formula	space group	case	functional	remark	volume [Å³ per atom]	measured
ordered In2.5Al0.5As2N	Pmm2	-	DFT-PBEsol	-	22.1	-
ordered In0.5Ga0.5Sb	P3m1	under uniaxial strain of +1.5% in the [1-100] direction	DFT-PBE	-	33.5	-
In2Ga3P4As	Imm2	+0.8% biaxial strain in the (010) plane	PET-OMat-S+D3(BJ) (machine-learned potential)	-	23.1	-
GeSb2Se2Te2	R3m	(0001) biaxial strain, ε = +1.6%	rev-vdW-DF2	-	28.9	-
TiTa8AlC6	P-6m2	(0001) biaxial strain, ε = +2.4%	MACE-MPA-0 (machine-learned potential)	-	13.2	-
HfTi2WO8	Imm2	-	DFT-r2SCAN	-	11.2	-
ordered Cd2Bi3I0.5Cl0.5	C2	-	DFT-PBE	-	37.3	-
rock-salt indium mononitride	-	-	RPBE	-	13.4	InN (P63mc): volume = 15.39 Å³/atom (diffraction)
HfTiTaN3	P-3m1	-	DFT-PBEsol	-	10.4	-
ordered Sr0.5Ca0.5MnBi2	P4mm	under uniaxial strain of +1.2% in the [100] direction	DFT-PBE	not the ground state	29.0	-
hafnium(III) nitride	F-43m	(110) biaxial strain, ε = -1%	PET-MAD-S 1.6 (machine-learned potential)	-	14.5	unstrained HfN (Fm-3m): volume = 11.53 Å³/atom (diffraction)
natrite (disodium carbonate)	-	-	DFT-r2SCAN	-	11.2	volume = 11.52 Å³/atom (diffraction)